GaIn₃S₂Se₂ (space group R3m, rhombohedral), 6 GPa by rVV10 -> wavenumber of the lowest-lying optical phonon at the Brillouin zone centre (negative if imaginary) 35.89 cm^-1
rock-salt cadmium oxide by MACE-MPA-0 (machine-learned potential) -> V/N 13.6 A^3/atom [lab value: volume 12.94 Å³/atom (diffraction)]
WV (space group Fd-3m) by PBEsol+DMFT -> largest screened d-shell local moment in the paramagnetic phase 0.219 Bohr magnetons, maximum equal-time d-shell moment 1.851 Bohr magnetons, quasiparticle mass renormalization 1.201
AlLa₂O₆Sc (space group P6̄m2, hexagonal) by r²SCAN -> wavenumber of the lowest-lying optical phonon at the Brillouin zone centre (negative if imaginary) -83.06 cm^-1, ⟨ε∞⟩ 3.554, orientationally averaged refractive index in the long-wavelength limit 1.885
Ag₂GaSnSr (space group I4mm, tetragonal) by HISS -> mean density of states in a window of roughly ±0.2 eV centred on EF 0.348 states/eV per atom
InAlMo2O8 (space group P-3m1) by GGA-PBEsol (remark: doubtful) -> electron effective mass m* 2.19 mₑ
CdHfN₂ (space group R3̄m, rhombohedral), lattice parameters set to MgHfN₂ values by GGA-PBEsol (remark: without LO-TO splitting) -> maximum zone-center phonon frequency (no LO-TO splitting) 692 cm^-1
Li2MgZnH6 (space group R3), at 6 GPa by HSE -> theoretical Eg (direct) 4.328 eV
Ta2O5 (space group Cmmm) by HSE -> V/N 13.7 A^3/atom [lab value: Ta2O5 (Pmmm): volume 12.73 Å³/atom (diffraction)]
As₂HgLi₂Mg (space group P4̄m2, tetragonal) by PET-OMAD-S (machine-learned potential) -> shear modulus (VRH average) 29.40 GPa, E_VRH 73.97 GPa, elastic stiffness constant C11 92.73 GPa, elastic stiffness constant C12 27.29 GPa, elastic stiffness constant C13 33.37 GPa, elastic stiffness constant C33 85.24 GPa
PdPtSi (space group P4/nmm, tetragonal) by GGA-PBEsol (remark: without LO-TO splitting) -> maximum zone-center phonon frequency (no LO-TO splitting) 470 cm^-1
Ba₃OS₂ (space group P3̄m1, trigonal) by MACE-MPA-0 (machine-learned potential) -> V/N 29.5 A^3/atom
AlGa₃P₄ (space group Amm2, orthorhombic) by GGA-PBEsol -> highest phonon frequency at q = 0 for the cell used in the calculation 451.7 cm^-1, mixing enthalpy with respect to P42/mnm AlP and P42/mnm GaP 3.279 meV per atom
BaNa₄P₂ (space group R3̄m, rhombohedral) by PET-MAD-S 1.6 (machine-learned potential) -> V/N 25.2 A^3/atom
Cd₂CoNi (space group P4/mmm, tetragonal) by HSE -> theoretical bandgap energy 0.00 eV
Zn2CdHgS3Se (space group Amm2) by HSE -> enthalpy of formation -0.71 eV atom⁻¹
Hg₂S₃SeZn₂ (space group R3m, rhombohedral) by B1WC -> theoretical bandgap energy 1.10 eV
GaGeNi₅ (space group P4/mmm, tetragonal) by TM -> theoretical bandgap energy 0.00 eV
CoPt₅ (space group P4/mmm, tetragonal) by HSE -> magnetic moment per atom 0.71 μB per atom
HfN₂Ti (space group R3̄m, rhombohedral) by r²SCAN -> mean density of states in a window of roughly ±0.4 eV centred on EF 0.384 states/eV per atom
BeNaP (space group P6̄m2, hexagonal) by GGA-PBEsol (remark: without LO-TO splitting) -> maximum zone-center phonon frequency (no LO-TO splitting) 662 cm^-1
TiCu2Al3 (space group P4/mmm) by GGA-PBEsol -> ρλ figure of merit for basal-plane transport 12.90 10⁻¹⁶ Ω m², product of resistivity and electron mean free path along the c direction 11.30 10⁻¹⁶ Ω m², VRH Poisson's ratio 0.278, polycrystalline P-wave velocity 6.513 km s⁻¹, vt (polycrystal) 3.613 km s⁻¹, Debye temperature from elastic constants 499.2 K
γ-titanium aluminide by HSE -> mean density of states in a window of roughly ±0.4 eV centred on EF 0.594 states/eV per atom
cesium dichlorobromide (space group R3̄m, rhombohedral) by vdW-DF-cx -> enthalpy of formation -1.54 eV atom⁻¹